1. MgCd2Hg3S6 [P3m1]: DFT-PBEsol volume 25 Å³ per atom
2. AgAsSe2 [R-3m]: r2SCAN+D3(BJ) (remark: doubtful: the gap is so narrow that the bands may be crossed or inverted) calculated band gap 0.1 eV [experiment: AgAsSe2 (rocksalt (B1), Fm-3m): band gap 0.9 eV]
3. sphalerite zinc(II) selenide, +3.6% equibiaxial strain in (001), other strain components zero: GW (G₀W₀@PBEsol) calculated smallest direct gap 1.863 eV [experiment: unstrained ZnSe (F-43m): band gap 2.58 eV (298 K)]
4. trigonal Cd₂Zn₂S₃Se [P3m1], ε_[11̄00] = +3.6%, uniaxial: DFT (LDA) calculated band gap 0.4 eV
5. rhombohedral MgSiAs₂ (magnesium silicon arsenide) [R3̄m], +1% (0001) biaxial strain: MACE-MPA-0 (machine-learned potential) energy relative to the unstrained cell 1.591 meV/atom, mean in-plane stress, positive in tension 1.325 GPa
6. tetragonal Fe₅Pt₃Ni₂ [P4/mmm], -4.5% (100) biaxial strain: DFT-PBEsol lattice constant c 17.14 Å, density 13.78 g/cm³, mean distance to the nearest neighbour 2.465 Å, shortest distance from Ni to its first shell of neighbours 2.410 Å, longest distance from Ni to its first shell of neighbours 2.746 Å, strain normal to the (100) plane 4.377 %
7. 14H-carborundum, -2.4% (0001) biaxial strain: PET-MAD-S 1.6 (machine-learned potential) energy relative to the unstrained cell 21.75 meV/atom, mean in-plane stress, positive in tension -14.64 GPa
8. cubic LaSe (lanthanum monoselenide) [Fm3̄m], fixed LaTe cell: DFT-PBEsol mean distance to the nearest neighbour 3.195 Å, mean distance from the Se site to its 6 nearest neighbours 3.195 Å
9. orthorhombic YNbO₄ (yttrium orthoniobate) [Cmmm]: DFT (r2SCAN) calculated smallest direct gap 2.831 eV [experiment: YNbO4 (C2/c): band gap 4.1 eV (powder, absorption edge and luminescence excitation)]
10. Bi₂Sb₄Te₉, 2D slab: DFT-PBE electron affinity 4.4 eV
11. cubic Pb₂HfTiO₆ [Fm3̄m], +2.25% (001) biaxial strain: SevenNet-l3i5 (machine-learned potential) volume 14 Å³ per atom
12. hexagonal CrSi₂ (chromium disilicide) [P6₄22], ε_[0001] = +2.4%, uniaxial: DFT (r2SCAN) mean transverse strain -0.496 %